{"formula": "Cd3HgS2Se2", "sg": "R3m", "case": "+3.38% shear strain between [0001] and [11-20]", "xc": "HSE", "remark": "without LO-TO splitting", "highest-frequency Γ mode without LO–TO splitting [cm⁻¹]": 283}
{"formula": "C6N6Na2RuZn", "sg": "Fm-3m", "xc": "GGA-PBEsol", "lowest optical phonon frequency at Γ (imaginary shown as negative) [cm⁻¹]": -101.4}
{"formula": "BaCu2GeS3Se", "sg": "P1", "case": "-2% biaxial strain in the (100) plane", "xc": "GGA-PBEsol", "volume per atom [Å3/atom]": 21.7}
{"formula": "BaNaO6WY", "sg": "F-43m", "xc": "r²SCAN", "calculated min. direct gap [eV]": 2.995}
{"formula": "Cd2Li2Rb2SSe3", "sg": "C2", "xc": "GGA-PBEsol", "E_form [eV per atom]": -1.04}
{"formula": "InRbSe", "sg": "Cmcm", "case": "+2% uniaxial strain along [010]", "xc": "LDA", "lowest optical phonon frequency at Γ (imaginary shown as negative) [cm⁻¹]": 45.95}
{"formula": "zinc blende gallium phosphide", "sg": "F-43m", "xc": "PET-OMat-S (machine-learned potential)", "directionally averaged lattice thermal conductivity κL at 300 K [W m-1 K-1]": 96.74, "Tr(κL)/3 at 300 K with zero isotopic mass variance [W m-1 K-1]": 106.3, "measured": "thermal conductivity 0.77 W/(cm K), or 77 W/(m K) (300 K, n-type)"}
{"formula": "HNa2PS4", "sg": "P1", "xc": "GGA-PBEsol", "bulk modulus B [GPa]": 13}
{"formula": "chromium tetraboride", "sg": "Immm", "case": "+1.6% uniaxial strain along [100], other dimensions held", "xc": "r²SCAN", "lowest optical phonon frequency at Γ (imaginary shown as negative) [cm⁻¹]": 376.7}
{"formula": "ordered MgSe0.5Te0.5", "sg": "I-42d", "case": "+2.4% biaxial strain in the (001) plane, other dimensions held", "xc": "r²SCAN", "remark": "without LO-TO splitting", "highest-frequency Γ mode without LO–TO splitting [cm⁻¹]": 286}
{"formula": "C3HfNbW", "sg": "P3m1", "xc": "HSE", "remark": "without LO-TO splitting", "highest-frequency Γ mode without LO–TO splitting [cm⁻¹]": 764}
{"formula": "Sb2OSSe", "sg": "C2/m", "xc": "rVV10", "Voigt–Reuss–Hill shear modulus [GPa]": 16.32, "Young's modulus E in the Hill approximation [GPa]": 41.26, "ν_VRH": 0.264}
{"formula": "alpha-silicon nitride", "sg": "P31c", "case": "+3% biaxial strain in the (11-20) plane", "xc": "PET-OMat-S (machine-learned potential)", "volume per atom [Å3/atom]": 11.1, "measured": "unstrained Si3N4 (P31c): volume 10.49 Å³/atom (diffraction)"}
{"formula": "BrCl4ISTl2", "sg": "I4mm", "xc": "r²SCAN", "volume per atom [Å3/atom]": 29.0}
{"formula": "FePdSc2", "sg": "P4/mmm", "xc": "HSE", "lowest optical phonon frequency at Γ (imaginary shown as negative) [cm⁻¹]": 147.1}
{"formula": "AgLiS", "sg": "F-43m", "xc": "SCAN0", "volume per atom [Å3/atom]": 17.5}